Simulation summary

tetragonal GaAs (P4₂/mnm) by PET-OMat-S+D3(BJ) (machine-learned potential) → volume 24.3 A^3/atom; vs experimental value: GaAs (F-43m): volume = 22.59 Å³/atom (diffraction)
monoclinic Ba₂P₂O₇ (C2/m), on the lattice of Sr2P2O7 by r2SCAN+D3(BJ) → calculated direct band gap 5.494 eV
rhombohedral ordered Mg₀.₂Cd₀.₈S (R3m), -3.6% biaxial strain in the (11-20) plane by PBEsol (remark: without LO-TO splitting) → maximum zone-center phonon frequency (no LO-TO splitting) 379 cm^-1
orthorhombic B₄P₂AsSb (Amm2), at 5 GPa by r²SCAN (remark: without LO-TO splitting) → maximum zone-center phonon frequency (no LO-TO splitting) 785 cm^-1
rhombohedral Al₅PBi₂Sb₂ (R3m), +0.8% biaxial strain in the (0001) plane by PBEsol → frequency of the lowest Γ-point optical mode (negative values denote imaginary frequencies) 27.85 cm^-1
rhombohedral YMn₂Cd (R3m) by MACE-MPA-0 (machine-learned potential) (remark: without LO-TO splitting) → maximum zone-center phonon frequency (no LO-TO splitting) 216 cm^-1
triclinic LiRuCl₆ (P1̄) by PBEsol → length of lattice vector a 5.982 Å, cell length b 6.004 Å, c lattice constant 6.407 Å, ρ 3.154 g/cm³, average nearest-neighbor distance ⟨dNN⟩ 2.320 Å
tetragonal ZrSi₂Ge (I4/mmm) by r²SCAN → ρ 5.480 g/cm³, average nearest-neighbor distance ⟨dNN⟩ 2.703 Å, length of lattice vector a 3.822 Å, c lattice constant 9.127 Å, ⟨dNN⟩ (Si site, 12-fold coordination) 2.885 Å
tetragonal Ta₄ZrRh (P4/mmm) by PET-OMat-S (machine-learned potential) → frequency of the lowest Γ-point optical mode (negative values denote imaginary frequencies) 61.52 cm^-1
orthorhombic Al₃NPAs (Imm2), -1% uniaxial strain along [010] by PBEsol → frequency of the lowest Γ-point optical mode (negative values denote imaginary frequencies) 94.40 cm^-1, orientation-averaged phonon thermal conductivity at 300 K 20.48 W m-1 K-1, Tr(κL)/3 at 300 K with zero isotopic mass variance 20.48 W m-1 K-1
hexagonal Zr₆PtSb₂ (P6̄2m), +1.2% biaxial strain in the (11-20) plane by r²SCAN → out-of-plane strain ε⊥ for the (112̄0) orientation -0.973 %
orthorhombic Sr₂SiO₄ (Fddd) by r²SCAN → ρ 4.200 g/cm³, average nearest-neighbor distance ⟨dNN⟩ 1.882 Å, length of lattice vector a 6.404 Å, cell length b 10.19 Å, c lattice constant 12.96 Å, mean Si–neighbor distance (4 nearest neighbors) 1.645 Å; vs experimental value: Sr2SiO4 (phase not stated): density = 4.5 g/cm³
tetragonal ZnPbP₂ (I4̄2d) by PET-OMAD-S (machine-learned potential) → single-crystal elastic constant C44 39.58 GPa, Poisson's ratio (Hill) 0.291, polycrystalline P-wave velocity 4.120 km s⁻¹, transverse wave speed cT in a polycrystalline solid 2.236 km s⁻¹, Debye temperature ΘD from the average sound velocity 259.5 K
tetragonal Ag₂CuPSe₄ (I4̄) by HSE06 → average electron effective mass 0.14 m0
trigonal TiWS₃Se (P3m1) by RPA@r2SCAN → formation energy from the elements -1.06 eV per atom
orthorhombic Rb₂Cu₂HfS₄ (C222), +3% uniaxial strain along [001] by r²SCAN → energy relative to the unstrained structure 4.468 meV atom⁻¹, longitudinal stress in uniaxial tension (+) or compression (−) 1.941 GPa
Pt3Se6S2 (P1) by PBEsol (remark: doubtful: the cell and its end members may not have kept one structure) → enthalpy of mixing ΔH_mix from the R3̄ end members Pt₃Se₈ and Pt₃S₈ 4.592 meV atom⁻¹
In4AlGaN6 (Pm), +1% uniaxial strain along [100] by PBEsol → energy relative to the unstrained structure 0.783 meV atom⁻¹, longitudinal stress in uniaxial tension (+) or compression (−) 1.827 GPa
Cu2InAlSe4 (I-42m) by PBE0 → calculated bandgap 1.86 eV
rhombohedral Mg₇Se₆Te (R3m) by MACE-MPA-0 (machine-learned potential) → single-crystal elastic constant C44 14.95 GPa, Poisson's ratio (Hill) 0.335, polycrystalline P-wave velocity 4.675 km s⁻¹, transverse wave speed cT in a polycrystalline solid 2.327 km s⁻¹, Debye temperature ΘD from the average sound velocity 255.9 K
cubic Ti₄NiPt₃Ge₄ (P4̄3m) by MS0 → volume 16.7 A^3/atom
Pd3Sn (Pmmn) by r²SCAN → density of states within about 0.2 eV of the Fermi energy 0.364 states/eV per atom
Pt2AgS3 (P-3m1) by TPSSh → volume 18.7 A^3/atom
rhombohedral V₂CGe (R3m) by PBEsol → volume 11.5 A^3/atom